We ran HSE06 on the point defect P_{S} (next to 3 In and 1 Mg) in MgMnIn4S8 [R3m, #160] (1 of 16 replaced) (remark: not the ground state; doubtful: it includes the strain energy of another functional's geometry) and found that its ΔE_sub is 2.88 eV. We ran HSE06 on W substituting for Mo (3-fold site) in HfMoCN [P31m] (1 in 9) and found that its ΔE_sub is 0.09 eV. We ran PBEsol+SOC on plutonium(III) hydride [P63/mmc, #194] (remark: not the ground state) and found that its DOS within ~0.4 eV of E_F is 1.140 states/eV per atom, its maximum local spin moment is 4.409 μB and its largest orbital moment magnitude on any atom is 2.724 μB. We ran HSE06 on the point defect Pt_{Pd} (site 3 of 3) in Pd5Zn6 [C2/m, #12] (1 of 15 replaced) and found that its DOS within ~0.4 eV of E_F is 0.238 states/eV per atom. We ran HSE06 on B1 zinc monoxide and found that its theoretical largest eigenvalue gap in the neighborhood of the Fermi level is 2.701 eV and its theoretical energy of the lowest unoccupied state relative to the highest occupied state is 2.701 eV. In experiments on ZnO (phase not stated), the band gap is 3.4 eV (bulk, experimental value). We ran PBEsol on the point defect V_{Ta}^{0} in TaIr2Ga [P4/mmm, #123] (32-atom host supercell, chemical potentials taken from the elemental phases) and found that its ΔE_f is 3.60 eV. When the point defect P_{Se} (site 1 of 2) in cadmium(II) selenide [Pmmn, #59] (1 of 12 replaced) is calculated with HSE06 (remark: doubtful: it includes the strain energy of another functional's geometry), the ΔE_sub is 2.58 eV. We ran HSE06 on the point defect Tl_{Br}^{0} in TlCdAsBr6 [P312, #149] (cell size N_atoms = 27) and found that its theoretical energy of the lowest unoccupied state relative to the highest occupied state is 1.770 eV. When Mg2AuZn3 [R-3m, #166] is calculated with r²SCAN+SOC, the DOS within ~0.4 eV of E_F is 0.231 states/eV per atom. We ran HSE06 on Cd substituting for Au (next to 6 Ag and 6 Au) in Au7Ag2 [P-31m] (1 in 21) (remark: doubtful) and found that its ΔE_sub is -0.24 eV. We ran LDA on a sheet of MoTe2 [P-6m2] (2 layers) and found that its electron affinity (EA) is 4.02 eV. Measurements on MoTe2 (P63/mmc) find an electron affinity of 4.14 eV (film, 5.6 nm, UPS valence edge combined with the Tauc gap). When the point defect Ta_{Hf} in Hf2Zn [I4/mmm, #139] (1 of 18 replaced) is calculated with N12, the DOS within ~0.4 eV of E_F is 0.741 states/eV per atom. When the point defect Cu_{Zn} (site 1 of 2) in ordered Cd0.75Zn0.25S [P3m1, #156] (1 of 6 replaced) is calculated with r²SCAN, the total spin moment m_s of the cell is 1 μB and the maximum local spin moment is 0.437 μB. We ran PBEsol on the point defect Pd_{Cu} (site 2 of 3) in Co2NiCu3Al6 [Cm, #8] (1 of 9 replaced) and found that its ΔE_sub is -1.13 eV. We ran HSE06 on Cr3N(11-20) surface [P6322, #182] (4.6 Å thick) (remark: doubtful: it includes the strain energy of another functional's geometry) and found that its γ_surf is 2.55 J m-2. When TiNbAlN [P-6m2, #187] is calculated with LDA, the DOS within ~0.4 eV of E_F is 0.460 states/eV per atom.